Computed values

Formula & Symmetry & System & measured & Theory & Remark & Result \\
\hline
Hg$_2$NBr & P6$_3$/mmc, No. 194 & - & - & r2SCAN & - & harmonic mean of the directional hole effective masses 0.797 m_e \\
AuMn3N & #115 & +3% biaxial strain in the (110) plane & - & r2SCAN & doubtful: two programs disagree under PBEsol & extinction coefficient at 589 nm 2.632 \\
Ni3Pt4Cu & P4/mmm & - & - & HSE06 & doubtful & V/N 13.6 A^3/atom \\
VCoNiSi$_3$ & R3m, No. 160 & uniaxially strained by +2.25% along [1-100], zero transverse strain & - & SevenNet-0 (machine-learned potential) & - & strain energy 5.166 meV/atom; tension-positive uniaxial stress 5.409 GPa \\
CuAlTe$_2$ & Fdd2, No. 43 & - & CuAlTe2 (I-42d): band gap = 2.06 eV & PBEsol & - & calculated electronic band gap 1.14 eV \\
LaAuCdAs$_2$ & P3m1, No. 156 & - & - & rSCAN & - & mean density of states in a window of roughly ±0.2 eV centred on E$_F$ 0.024 states/eV per atom \\
Ta$_3$Pd & Cmmm, No. 65 & - & - & EAM (force field) & doubtful: it relaxed to a cell whose proportions differ from the given one's by over 8% & G$_H$ 53.15 GPa; aggregate Young's modulus Y (VRH) 144.9 GPa; Poisson's ratio (Hill) 0.363; polycrystalline longitudinal sound velocity 4.018 km s⁻¹; transverse wave speed c$_T$ in a polycrystalline solid 1.865 km s⁻¹; Debye temperature Θ$_D$ from the average sound velocity 240.2 K \\
beta-SnSe & - & +3% equibiaxial strain in (001), other strain components zero & - & r2SCAN & - & conduction-band effective mass 0.22 m_e \\
Pb$_2$TiSiO$_6$ & P4/mmm, No. 123 & - & - & PBEsol & - & harmonic mean of the directional hole effective masses 0.385 m_e \\
HfZrVTe6 & Cm & no spin & - & vdW-DF-cx & - & mean density of states in a window of roughly ±0.4 eV centred on E$_F$ 0.710 states/eV per atom \\
BaVCoP$_2$ & I-4m2, No. 119 & under an applied pressure of 6 GPa & - & r2SCAN & - & length of lattice vector a 3.789 Å; length of lattice vector c 12.58 Å; crystal density 5.688 g/cm³; average distance from each atom to its closest neighbor 2.480 Å; shortest center-to-vertex distance in the Ba coordination polyhedron 3.267 Å; maximum first-shell bond length around barium 3.789 Å \\
Nb$_2$Co$_2$GaAs & I-42d, No. 122 & fixed Nb$_2$Co$_2$GaSb cell & - & PBEsol & - & harmonic mean of the directional hole effective masses 0.417 m_e \\
Ru$_3$NiAl$_4$ & Cmmm, No. 65 & uniaxially strained by +1.6% along [001] & - & LDA & - & calculated electronic band gap 0.00 eV \\
CdZn$_6$Se$_7$ & R3m, No. 160 & +1.5% equibiaxial strain in (0001), other strain components zero & - & r2SCAN+D3(BJ) & - & harmonic mean of the directional hole effective masses 0.435 m_e; strain energy 4.762 meV/atom; mean in-plane stress σ$_∥$ (positive = tensile) 2.133 GPa \\
NaHgSe & C2/m, No. 12 & uniaxially strained by +2% along [001], zero transverse strain & - & PBEsol & - & harmonic mean of the directional hole effective masses 0.507 m_e; strain energy 0.429 meV/atom; tension-positive uniaxial stress 0.387 GPa \\
V$_2$Se$_3$ & C2/m, No. 12 & uniaxially strained by -1.6% along [010] & - & r2SCAN+D3(BJ) & doubtful: the average over energy may be far from the value at the Fermi level itself, and can even change the other way & mean density of states in a window of roughly ±0.2 eV centred on E$_F$ 0.355 states/eV per atom \\
AlVO4 & Cmcm & - & - & DD-RSH-CAM & - & calculated direct band gap 6.529 eV \\
Ca$_3$MgC$_4$N$_8$ & R-3m, No. 166 & - & - & r2SCAN & - & V/N 13.5 A^3/atom \\
Sc8ZrN6 & R-3 & - & - & MS-PBEl & doubtful: it includes the strain energy of another functional's geometry & formation enthalpy -1.51 eV atom⁻¹ \\
Ni$_2$Pd$_2$Au$_3$In$_2$ & P-1, No. 2 & ordered, space group P-1, 57% unlike pairs & - & MACE-MPA-0 (machine-learned potential) & - & total energy with respect to the Cm-ordered phase -7.718 meV/atom \\
Rb$_3$RhH$_6$ & Fm-3m, No. 225 & - & - & r2SCAN & - & crystal density 3.693 g/cm³; average distance from each atom to its closest neighbor 2.057 Å; length of lattice vector a 8.694 Å; average Rh-site bond length (6 nearest neighbors) 1.665 Å \\
Ag$_2$CdBr$_2$I$_2$ & P1, No. 1 & - & - & HSE06 & - & crystal density 4.795 g/cm³; average distance from each atom to its closest neighbor 2.718 Å; length of lattice vector a 6.221 Å; b-axis length 6.378 Å; length of lattice vector c 7.767 Å; average Cd-site bond length (4 nearest neighbors) 2.724 Å \\
Co$_3$Fe$_5$ & Pmm2, No. 25 & - & - & SevenNet-0 (machine-learned potential) & doubtful: it relaxed to a cell whose proportions differ from the given one's by over 8% & formation enthalpy 0.04 eV atom⁻¹ \\
Sc$_3$As$_2$Se & P-3m1, No. 164 & - & - & RPA@r2SCAN & - & formation enthalpy -1.62 eV atom⁻¹ \\
CH$_3$F & P2$_1$/c, No. 14 & under an applied pressure of 2 GPa & - & r2SCAN+D3(BJ) & doubtful: the cells may differ in a second way, such as a distortion that only some of them made, so their differences needn't come from the stated change & conduction-band effective mass 1.00 m_e \\
Ta4NbMo5 & P4/mmm & - & - & LDA & doubtful: it includes the strain energy of another functional's geometry & formation enthalpy -0.16 eV atom⁻¹ \\
NbNi$_2$ & Immm, No. 71 & - & - & r2SCAN & - & length of lattice vector a 2.755 Å; b-axis length 3.541 Å; length of lattice vector c 7.883 Å; crystal density 9.084 g/cm³; average distance from each atom to its closest neighbor 2.569 Å; shortest center-to-vertex distance in the Ni coordination polyhedron 2.560 Å \\
Li$_2$CdSiS$_2$Se$_2$ & Cc, No. 9 & biaxially strained by +1.5% in the (001) plane & - & r2SCAN & - & conduction-band effective mass 0.25 m_e \\
1T-SnS$_2$ & - & +1.2% shear deformation between [1-100] and [11-20] & unstrained SnS2 (CdI2 type (C6), P-3m1): smallest direct gap = 2.88 eV (direct transition, optical absorption) & HSE06+D3 & - & calculated direct band gap 2.817 eV; strain energy 0.538 meV/atom; shear stress component 0.586 GPa \\
Ba$_2$Cu$_4$Zn$_3$Ga & P-4m2, No. 115 & - & - & PBEsol & - & formation enthalpy -0.10 eV atom⁻¹ \\
NaAuO$_2$ & Cmcm, No. 63 & uniaxially strained by +3% along [010] & - & AM05 & - & calculated direct band gap 1.499 eV \\
CH$_3$F$_2$NOS & P-1, No. 2 & - & - & r2SCAN+D3(BJ) & - & lowest ω$_{opt}$(Γ) (< 0 if imaginary) 37.48 cm⁻¹ \\